First-principles data

Calculations on double perovskite Sr2CuWO6 with r2SCAN yield a largest atom-resolved magnetic moment of 0.68 μ_B, a saturation magnetization of 0.00 T and an energetic preference for ferromagnetism over the lowest-lying alternative ordering of -27 meV per magnetic atom. When Sr2CuWO6 (I4/m) is measured, the ordered moment is 0.57 μB (for Cu, at 3 K, by neutron diffraction, on a powder).
With PBE, we obtain for EuGa2 in Imma a largest atom-resolved magnetic moment of 6.77 μ_B, a saturation magnetization of 1.23 T, a magnitude of the spin polarization at the Fermi level of 71 % and an energetic preference for ferromagnetism over the lowest-lying alternative ordering of 14 meV per magnetic atom.
Calculations on Mn(OH)3 in P1 with r2SCAN+rVV10 yield a largest atom-resolved magnetic moment of 3.23 μ_B, a saturation magnetization of 0.00 T and an energetic preference for ferromagnetism over the lowest-lying alternative ordering of -27 meV per magnetic atom.
Calculations on Fe3Ni in P4/mmm with r2SCAN yield a largest atom-resolved magnetic moment of 3.02 μ_B, a saturation magnetization of 2.33 T and a magnitude of the spin polarization at the Fermi level of 51 %.